Q: What does MACE-MPA-0 (machine-learned potential) give for spinel CdIn2O4 in Fd-3m, cubic?
A: The volume is 14.5 Å3/atom.
Measurements on it find a volume of 13.75 Å³/atom (diffraction).

Task: estimate the DFT (PBEsol) result for Lu2InGaSe6 in P-6m2, hexagonal.
Answer: volume 26.3 Å3/atom